| Compound | Symmetry | Case | Functional | Remark | Result | measured |
|---|---|---|---|---|---|---|
| rutile SnO2 | P42/mnm | - | HSE06 | - | theoretical VBM–CBM gap 2.90 eV | band gap 3.5 eV (approximate) |
| RuK$_2$Cl$_4$Br$_2$ | I4/mmm | - | HSE06 | - | largest atomic spin magnetic moment 1.559 Bohr magnetons | - |
| Mg2Sc2MnS6 | C2/m | (110) surface, 15.7 Å film | GGA-PBEsol | - | EA 4.29 eV | - |
| Al$_2$AgCuS$_3$Te | P1 | - | GGA-PBEsol | - | bulk modulus B 71 GPa | - |
| Sn$_3$Pt$_2$RhLa$_3$ | P-62m | (10-10) slab, 19.7 Å film | GGA-PBEsol | - | density of states within about 0.2 eV of the Fermi energy 0.458 states/eV per atom | - |
| Si5GeSn4 | I-4m2 | P substituting for Si (site 3 of 3), 1 in 15 | GGA-PBEsol | - | substitution energy 0.20 eV | - |
| GaAlZnSe$_2$S$_2$ | P222 | - | SevenNet-l3i5 (machine-learned potential) | - | cell volume per atom 23.0 A^3/atom | - |
| Ga$_4$NiPd$_2$Ca | R-3m | - | PET-OMat-S (machine-learned potential) | without LO-TO splitting | top zone-centre optical mode 194 cm^-1 | - |
| TiNiAl2 | P4/mmm | (110) surface, 6.0 Å film | GGA-PBEsol | - | workfunction 4.40 eV | - |
| D022 Pt$_3$V | - | Cr$_\text{V}$, 1 in 9 | GGA-PBEsol | - | substitution energy 0.94 eV | - |
| Ca2Ir2InSn3 | Cm | (010) surface, 10.8 Å film | LDA | doubtful: it includes the strain energy of another functional's geometry | surface energy 1.44 J/m² | - |
| Hf4NbC5 | I4/m | (100) surface, 7.2 Å film | PET-OMat-S (machine-learned potential) | - | surface energy 2.30 J/m² | - |
| NpS | Pm-3m | neutral S vacancy, 32-atom cell | GGA-PBEsol | - | density of states within about 0.4 eV of the Fermi energy 2.378 states/eV per atom; spin polarisation near the Fermi level 81.54 %; cell spin magnetic moment 73.02 Bohr magnetons; largest atomic spin magnetic moment 3.802 Bohr magnetons | - |
| Zn$_6$Nb$_2$Ti | P6/mmm | Ti$_\text{Nb}^{0}$, 27-atom cell | r²SCAN | - | average outward breathing displacement of the defect's nearest neighbours -0.003 Å; maximum atomic displacement in the host lattice 0.019 Å | - |
| Ga$_3$NiSc$_3$Ge$_2$ | P31m | Pb$_\text{Ge}$, 1 in 6 | r²SCAN | - | lattice parameter a 6.733 Å; unit-cell edge length c 3.962 Å; mean distance between the dopant and its 9 nearest neighbours 2.887 Å; ΔV$_{atom}$/V$_{atom}$ 3.042 % | - |
| 1T-HfS2 | P-3m1 | Cr substituting for Hf, 1 in 9 | r²SCAN | doubtful: the moment doesn't fit the electron count, so bands are partly filled on this k-mesh | cell spin magnetic moment 2.889 Bohr magnetons; largest atomic spin magnetic moment 2.958 Bohr magnetons | - |
| Ti4In3 | - | (0001) film, about 12 Å thick ({0001} on the underlying hexagonal axes) | r²SCAN | - | workfunction 4.34 eV | - |
| NbK$_7$As$_4$ | Pmn2$_1$ | - | r²SCAN | - | lattice parameter a 10.24 Å; lattice constant b 9.163 Å; unit-cell edge length c 8.319 Å | a = 10.192, c = 8.306 Å (on the paper's own axes) |
| Al$_3$InAs$_2$Sb$_2$ | R3m | - | r²SCAN | - | formation enthalpy -0.36 eV atom⁻¹ | - |
| Sc$_2$SbSe | P-6m2 | - | mBEEF | - | theoretical VBM–CBM gap 0.00 eV | - |
| Ta$_3$TiO$_6$ | R-3 | H$_\text{i}^{0}$, 40-atom cell | HSE06 | - | theoretical maximum gap around the Fermi energy 1.183 eV; theoretical occupied-unoccupied gap 0.000 eV | - |
| Ni$_5$Pt$_6$Mn | P2/m | (001) slab, 19.4 Å film | r²SCAN | doubtful | workfunction 5.04 eV | - |
| calcite-type NiCO$_3$ | - | C$_\text{i}^{0}$, 40-atom cell | r²SCAN | not the ground state | maximum atomic displacement in the host lattice 0.644 Å | - |
| K2H2FeOF5 | C2/c | Sr substituting for K, 1 in 8 | r²SCAN | - | lattice parameter a 9.631 Å; lattice constant b 7.814 Å; unit-cell edge length c 7.893 Å; mean distance between the dopant and its 7 nearest neighbours 2.516 Å; ΔV$_{atom}$/V$_{atom}$ -0.917 % | - |